DFT (r2SCAN) predicts that ordered Ge<sub>0.125</sub>Si<sub>0.875</sub> [P6<sub>3</sub>mc, No. 186] has a calculated energy band gap of 0.44 eV.
hybrid DFT (HSE06) gives Li<sub>2</sub>H<sub>3</sub>IO<sub>6</sub> [P6<sub>3</sub>, No. 173] a calculated energy band gap of 4.61 eV.
HSEsol gives PbCu<sub>16</sub>Be<sub>7</sub>Ge<sub>8</sub>Te<sub>32</sub> [P1, No. 1] a calculated energy band gap of 0.81 eV.
hybrid DFT (HSE06) predicts that KLaSiO<sub>4</sub> [P2<sub>1</sub>/c, No. 14] has a calculated energy band gap of 6.46 eV.
DFT (r2SCAN) gives sulvanite-type copper tantalum selenide a calculated energy band gap of 1.78 eV. As measured, it has a band gap of 2.36 eV (powder, optical measurement).
hybrid DFT (HSE06) gives (COS)(CO<sub>2</sub>)<sub>7</sub> [P1, No. 1] a calculated energy band gap of 6.65 eV.
GW (G₀W₀@r2SCAN) predicts that Sn<sub>3</sub>WTe<sub>5</sub> [Pc, No. 7] (start: r²SCAN) has a calculated energy band gap of 0.86 eV.
DD-RSH-CAM gives Li<sub>2</sub>C<sub>2</sub> (lithium carbide) [Immm, No. 71] a calculated energy band gap of 6.13 eV.